{"compound": "TaW3Si8", "space_group": "Pmmm, No. 47", "system": "neutral W monovacancy (site 1 of 2), 24-atom cell", "method": "r2SCAN meta-GGA", "density of states within about 0.4 eV of the Fermi energy [states/eV per atom]": 0.263}
{"compound": "TiCo", "space_group": "R-3m", "observed": "TiCo (Pm-3m): formation enthalpy = -82.6 kJ/mol (298 K, direct synthesis calorimetry)", "method": "r2SCAN meta-GGA", "remark": "doubtful: it includes the strain energy of another functional's geometry", "formation enthalpy [eV atom⁻¹]": -0.2}
{"compound": "ε-FeSi-type NiSi", "observed": "NiSi (Pnma): volume = 12.10 Å³/atom (diffraction)", "method": "SevenNet-l3i5 (machine-learned potential)", "cell volume per atom [A^3/atom]": 11}
{"compound": "2H-Si0.5Ge0.5 (10-10)", "system": "10.2 Å film, hydrogen-capped", "method": "SCAN", "ionization energy [eV]": 4.6}